Simulation summary

* Y3Au2Ga9 in Immm: DFT-r2SCAN volume 18.8 Å³ per atom
* NiFeO(PO4) in C2/c: DFT-r2SCAN volume 10.8 Å³ per atom; vs experiment: NiFeO(PO4) (Pnma): volume = 10.75 Å³/atom (diffraction)
* LuAgCu4S4 in P2/c: DFT-HSE06 volume 16.8 Å³ per atom
* WF3 in R-3c: r²SCAN+U+rVV10 volume 13.6 Å³ per atom